crystal  space group  method  remark  result  experiment
Rb2Li2HfSe4  #21  DFT (r2SCAN)  -  calculated density 4.172 g/cm^3; mean nearest-neighbour (NN) spacing 2.784 Å; a 6.266 Å; length of lattice vector b 13.82 Å; c-axis lattice parameter 6.242 Å; mean Rb–neighbor distance (16 nearest neighbors) 3.954 Å  -
AgCuAl2  #67  DFT (r2SCAN)  -  calculated density 6.311 g/cm^3; mean nearest-neighbour (NN) spacing 2.635 Å; a 5.721 Å; length of lattice vector b 7.733 Å; c-axis lattice parameter 5.362 Å; mean distance between the silver site and the 14 closest atoms 2.916 Å  -
cubic perovskite BaNbO3  -  DFT (r2SCAN)  -  calculated density 6.702 g/cm^3; mean nearest-neighbour (NN) spacing 2.220 Å; a 4.100 Å; mean distance between the niobium site and the 6 closest atoms 2.050 Å  a = 4.039 Å (diffraction)
CdPbGe2P4  I-4  DFT (r2SCAN)  -  calculated density 5.089 g/cm^3; mean nearest-neighbour (NN) spacing 2.431 Å; a 6.229 Å; c-axis lattice parameter 9.902 Å; mean Cd–neighbor distance (4 nearest neighbors) 2.662 Å; mean Pb–neighbor distance (4 nearest neighbors) 2.846 Å  -
SrCaCdAsSb  Cmc21  hybrid DFT (HSE06)  -  calculated density 4.889 g/cm^3; mean nearest-neighbour (NN) spacing 2.886 Å; a 4.522 Å; length of lattice vector b 17.20 Å; c-axis lattice parameter 7.629 Å; mean Cd–neighbor distance (4 nearest neighbors) 2.831 Å  -
BaTiP2O8  #164  hybrid DFT (HSE06)  -  calculated density 3.673 g/cm^3; mean nearest-neighbour (NN) spacing 1.674 Å; a 5.135 Å; c-axis lattice parameter 7.427 Å; mean distance between the titanium site and the 6 closest atoms 1.921 Å  -
Mn3HgTe4  #6  DFT (r2SCAN)  not the ground state  calculated density 5.504 g/cm^3; mean nearest-neighbour (NN) spacing 2.763 Å; a 7.418 Å; length of lattice vector b 4.547 Å; c-axis lattice parameter 7.834 Å; β (conventional cell) 90.03 °  -
FeGa  #63  DFT (r2SCAN)  not the ground state  calculated density 7.881 g/cm^3; mean nearest-neighbour (NN) spacing 2.435 Å; a 2.641 Å; length of lattice vector b 9.432 Å; c-axis lattice parameter 4.248 Å; mean distance between the iron site and the 11 closest atoms 2.680 Å  -
Li2IrSb  #216  DFT (r2SCAN)  -  calculated density 9.059 g/cm^3; mean nearest-neighbour (NN) spacing 2.692 Å; a 6.218 Å; mean distance between the iridium site and the 8 closest atoms 2.692 Å  -
LiAuO2  #63  DFT (r2SCAN)  -  calculated density 7.875 g/cm^3; mean nearest-neighbour (NN) spacing 2.038 Å; a 3.265 Å; length of lattice vector b 10.62 Å; c-axis lattice parameter 5.738 Å; mean distance between the lithium site and the 6 closest atoms 2.275 Å  -
ScVN2  #166  DFT (r2SCAN)  -  calculated density 5.270 g/cm^3; mean nearest-neighbour (NN) spacing 2.113 Å; a 3.014 Å; c-axis lattice parameter 14.89 Å; mean distance between the vanadium site and the 6 closest atoms 2.088 Å  -
MoTi8  I4/mmm  DFT (r2SCAN)  -  calculated density 5.207 g/cm^3; mean nearest-neighbour (NN) spacing 2.726 Å; a 9.751 Å; c-axis lattice parameter 3.212 Å; mean distance between the titanium site and the 14 closest atoms 2.999 Å  -
CuAgHgSnS4  #82  DFT (r2SCAN)  -  calculated density 5.603 g/cm^3; mean nearest-neighbour (NN) spacing 2.378 Å; a 5.737 Å; c-axis lattice parameter 11.15 Å; mean Cu–neighbor distance (4 nearest neighbors) 2.290 Å; mean Ag–neighbor distance (4 nearest neighbors) 2.546 Å  -
CaSiF6 (calcium hexafluorosilicate)  #225  DFT (r2SCAN)  -  calculated density 2.485 g/cm^3; mean nearest-neighbour (NN) spacing 1.759 Å; a 7.867 Å; mean distance between the silicon site and the 6 closest atoms 1.690 Å  CaSiF6 (phase not stated): density = 2.66 g/cm³ (291 K)
Mo2AlRh  #139  DFT (r2SCAN)  -  calculated density 9.114 g/cm^3; mean nearest-neighbour (NN) spacing 2.586 Å; a 3.656 Å; c-axis lattice parameter 8.771 Å; mean distance between the aluminum site and the 12 closest atoms 2.765 Å  -
Y2AuPd  #225  DFT (r2SCAN)  -  calculated density 8.972 g/cm^3; mean nearest-neighbour (NN) spacing 3.070 Å; a 7.089 Å; mean distance between the gold site and the 8 closest atoms 3.070 Å  -
Ba2Ag  #166  DFT (r2SCAN)  -  calculated density 4.054 g/cm^3; mean nearest-neighbour (NN) spacing 3.353 Å; a 4.858 Å; mean distance between the silver site and the 6 closest atoms 3.353 Å  -
Na3IF2  #164  hybrid DFT (HSE06)  -  calculated density 3.418 g/cm^3; mean nearest-neighbour (NN) spacing 2.594 Å; a 3.804 Å; c-axis lattice parameter 9.065 Å; mean distance between the iodine site and the 6 closest atoms 3.063 Å  -
LiCdSb  #186  DFT (r2SCAN)  -  calculated density 5.435 g/cm^3; mean nearest-neighbour (NN) spacing 2.877 Å; a 4.682 Å; c-axis lattice parameter 7.760 Å; mean distance between the cadmium site and the 7 closest atoms 3.061 Å  -
B1 lithium chloride  -  DFT (PBEsol)  -  calculated density 2.170 g/cm^3; mean nearest-neighbour (NN) spacing 2.531 Å; a 5.063 Å; mean distance between the lithium site and the 6 closest atoms 2.531 Å  density = 2.1 g/cm³ (298 K), a = 5.14 Å (NaCl structure, 298 K)
ordered TiPtSn0.25Si0.75  #121  DFT (r2SCAN)  -  calculated density 9.264 g/cm^3; mean nearest-neighbour (NN) spacing 2.533 Å; a 5.949 Å; c-axis lattice parameter 11.90 Å; mean distance between the tin site and the 4 closest atoms 2.672 Å  -
Mg2ZnSeTe2  #119  DFT (r2SCAN)  -  calculated density 4.209 g/cm^3; mean nearest-neighbour (NN) spacing 2.631 Å; a 4.372 Å; c-axis lattice parameter 18.50 Å; mean distance between the magnesium site and the 4 closest atoms 2.687 Å  -
TaZr2MoP4  #25  DFT (r2SCAN)  -  calculated density 7.162 g/cm^3; mean nearest-neighbour (NN) spacing 2.561 Å; a 3.333 Å; length of lattice vector b 3.399 Å; c-axis lattice parameter 11.94 Å; mean distance between the zirconium site and the 6 closest atoms 2.640 Å  -
ordered Sc0.25In0.25Ga0.5N  #82  DFT (r2SCAN)  -  calculated density 5.641 g/cm^3; mean nearest-neighbour (NN) spacing 2.002 Å; a 4.752 Å; c-axis lattice parameter 9.262 Å; mean distance between the scandium site and the 4 closest atoms 2.094 Å  -